Calculated properties

We ran PBEsol on F1 H1 Zr2 (space group P$\bar{4}$m2, tetragonal) and found that its mean atomic volume is 14.0 Å³ per atom.

Measurements on CdCO3 (R-3c) find a volume of 11.39 Å³/atom (diffraction). When calcite-type cadmium carbonate is calculated with PET-OMat-S (machine-learned potential), the mean atomic volume is 12.1 Å³ per atom.

We ran PET-OMAD-S (machine-learned potential) on Ge1 S3 Sn4 Te2 (space group R3m, rhombohedral) ((0001) plane strained biaxially by -0.5%) and found that its mean atomic volume is 25.2 Å³ per atom.

Experimentally, NbN (Fm-3m) has a volume of 10.52 Å³/atom (diffraction). We ran SevenNet-l3i5 (machine-learned potential) on niobium mononitride (NbN) (space group P6$_3$mc, hexagonal) and found that its mean atomic volume is 13.4 Å³ per atom.

We ran PET-OMat-S (machine-learned potential) on As2 In4 N1 P1 (space group P1, triclinic) (P1 atomic arrangement with 50% mixed pairs) and found that its mean atomic volume is 24.9 Å³ per atom.

We ran PET-OMat-S+D3(BJ) (machine-learned potential) on Cd1 Mg1 S3 Zn1 (space group P3m1, trigonal) ((0001) plane strained biaxially by +1.2%) and found that its mean atomic volume is 22.6 Å³ per atom.

When Ge3 Ni5 (space group Cmmm, orthorhombic) is calculated with PBEsol, the mean atomic volume is 11.7 Å³ per atom.

We ran MACE-MPA-0 (machine-learned potential) on Si2C (space group P3m1) and found that its mean atomic volume is 12.8 Å³ per atom.